DFT results

When hcp osmium is calculated with PBEsol, at 300 K with vibrations, on the crystal relaxed again in that, the volume is 14.0 Å³/atom. When it is measured, the volume is 13.98 Å³/atom (diffraction).